compound  symmetry  system  theory  result  experiment
Hf1 O4 Sn1  I-4m2  -  DFT-HSE06  calculated min. direct gap 5.244 eV  -
Ag1 K3 O2 Rb2 Te1  Pmm2  (100) in-plane biaxial strain of +2%  DD-RSH-CAM  calculated min. direct gap 3.688 eV  -
3R-tungsten disulphide  R3m  uniaxial [1-100] strain of +2.4%, laterally clamped  DD-RSH-CAM  calculated min. direct gap 2.176 eV  unstrained WS2 (3R, R3m): smallest direct gap 2.06 eV (77 K, A exciton transition energy, exciton binding not added)
Ag1 Cu1 Ge1 Pb1 S3 Se1  P1  -  DFT-HSE06  calculated min. direct gap 2.356 eV; hole conductivity effective mass (directional harmonic mean) 0.904 m_e; arithmetic mean of the Voigt and Reuss shear moduli 11.07 GPa; Hill-averaged Young's modulus 26.95 GPa; Voigt-Reuss-Hill Poisson ratio ν_VRH 0.217; polycrystalline longitudinal sound velocity 2.347 km s⁻¹  -
Al4 As1 P2 Sb1  Pmm2  external pressure of 2 GPa  mTASK  calculated min. direct gap 1.694 eV  -
Cd1 Se1 Te1 Zn1  P3m1  (0001) biaxial strain, ε∥ = -4.5%, ε⊥ = 0  B3LYP  calculated min. direct gap 1.274 eV; strain energy 43.28 meV per atom; mean in-plane stress σ∥ (positive = tensile) -5.359 GPa  -
K1 Na1 S2 Zn1  C2/c  -  DFT-HSE06  calculated min. direct gap 3.416 eV; hole conductivity effective mass (directional harmonic mean) 1.206 m_e; arithmetic mean of the Voigt and Reuss shear moduli 7.33 GPa; Hill-averaged Young's modulus 20.29 GPa; Voigt-Reuss-Hill Poisson ratio ν_VRH 0.384; polycrystalline longitudinal sound velocity 3.900 km s⁻¹  -
AlN (aluminium nitride)  F-43m  (001) biaxial strain, ε∥ = +2%, ε⊥ = 0  DFT-PBEsol  calculated min. direct gap 3.639 eV  AlN (F-43m): smallest direct gap 5.93 eV (film, spectroscopic ellipsometry)
Cd2 Mg1 Se1 Te2  P3m1  -  HSE12  calculated min. direct gap 1.661 eV  -
TiAuGa  F-43m  -3.6% biaxial strain in the (001) plane, other dimensions held  TASK  calculated min. direct gap 1.361 eV  -
Au1 Hf1 In1  F-43m  (001) biaxial strain, ε∥ = +2%, ε⊥ = 0  DFT-HSE06  calculated min. direct gap 1.090 eV  -
PbO2  Pnnm  at 4.5 GPa  DFT (LDA)  calculated min. direct gap 0.584 eV  -
Ta2O5 (tantalum(V) oxide)  Cmmm  external pressure of 1.5 GPa  DFT-PBEsol  calculated min. direct gap 2.734 eV  Ta2O5 (Amm2) at ambient pressure: band gap 4.0 eV (powder, diffuse reflectance)
Al1 In3 Mg2 O8  R-3m  -  r²SCAN+rVV10  calculated min. direct gap 2.822 eV  -
Ca2LaAgF8  I4/mmm  -  DFT-HSE06  calculated min. direct gap 5.651 eV  -
As4Te5  P21/m  -  HISS+SOC  calculated min. direct gap 1.218 eV  -
Br6 In2 Na1 Y1  R3  shear strain of +1.8% between the [0001] and [11-20] directions  DFT-HSE06  calculated min. direct gap 4.337 eV; strain energy 0.210 meV per atom; shear stress τ 0.103 GPa  -
C3 I1 N1  P21/m  external pressure of 6 GPa  HSE06+D3  calculated min. direct gap 3.484 eV  -
TiO2 (titania)  P21/c  -  DD-r²SCANH  calculated min. direct gap 6.936 eV  TiO2 (anatase, I41/amd): smallest direct gap 3.5 eV
Cd2ZnS2Te  I-4m2  -  AK13  calculated min. direct gap 2.034 eV  -
Ca2ZnN2  C2/m  -  DFT-PBEsol  calculated min. direct gap 0.522 eV  Ca2ZnN2 (crystalline Ca2ZnN2, I4/mmm): smallest direct gap 1.9 eV (powder)
Ca1 Cd1 S4 Zn2  Amm2  +1.5% strain applied along the [100] axis  TASK  calculated min. direct gap 3.253 eV  -
As1 Ba5 P7  Cm  -  GW (G0W0@r²SCAN)  calculated min. direct gap 1.791 eV  -
As1 Ca1 Mg2 P1  P3m1  -  DFT-r2SCAN  calculated min. direct gap 2.693 eV  -